Computed values

EAM (force field) predicts that Ta2WMo2 (space group I4mm) (+0.75% biaxial strain in the (001) plane) has an energy difference ΔE with respect to the unstrained lattice of 2.087 meV/atom and an average of the two in-plane principal stresses (tension taken as positive) of 2.664 GPa. r2SCAN gives ScZnInO4 (space group No. 160) a mean atomic volume of 13 Å3/atom. r2SCAN predicts that IrAgCuIn (space group No. 47) has a density of electronic states g(E) within roughly 0.2 eV on either side of the Fermi level of 0.257 states/eV per atom and a Fermi velocity averaged over the Fermi surface of 7.205 10⁵ m/s. PET-OMat-S (machine-learned potential) gives Rh2O3(II)-type aluminum oxide a mean atomic volume of 9 Å3/atom. Measurements on Al2O3 (R-3c) find a volume of 8.50 Å³/atom (diffraction).